Calculated properties

| Crystal | Symmetry | System | Functional | Result | experimental value |
|---|---|---|---|---|---|
| RbIBr2 | R-3m | -1.2% uniaxial strain along [0001] | DFT-HSE06 | calculated band gap 3.09 eV | - |
| Cd₃MgS₂Te₂ | Pmm2, no. 25 | - | DFT-PBEsol | mh* (harmonic average over directions) 0.255 m₀ | - |
| Sc₅Pb₃ | P6₃/mcm, no. 193 | - | MACE-MPA-0 (machine-learned potential) | volume 24.8 Å^3/atom | volume = 23.90 Å³/atom (diffraction) |
| InYSe₂ | Cccm, no. 66 | - | TASK | average DOS within approximately ±0.2 eV of the Fermi level 0.189 states/eV per atom | - |